spinel CdAl2O4: calculated and measured properties

Formation energy: calculated: PBE -2.438 eV/atom; PBEsol+D4 -2.563 eV/atom; SevenNet-0 (machine-learned potential) -2.461 eV/atom; r2SCAN -2.695 eV/atom; LDA -2.778 eV/atom; MACE-MPA-0+D3(BJ) (machine-learned potential) -2.644 eV/atom; RPA@r2SCAN -2.775 eV/atom; SCAN+rVV10 -2.806 eV/atom; mBEEF -2.695 eV/atom; HSE06 -2.542 eV/atom; r2SCAN+rVV10 -2.745 eV/atom; PBEsol -2.507 eV/atom; RPBE -2.251 eV/atom; r2SCAN+D3(BJ) -2.728 eV/atom | expt.: -1917 kJ/mol, or -2.838 eV/atom (formation enthalpy, 298 K, Kubaschewski's thermochemical tables)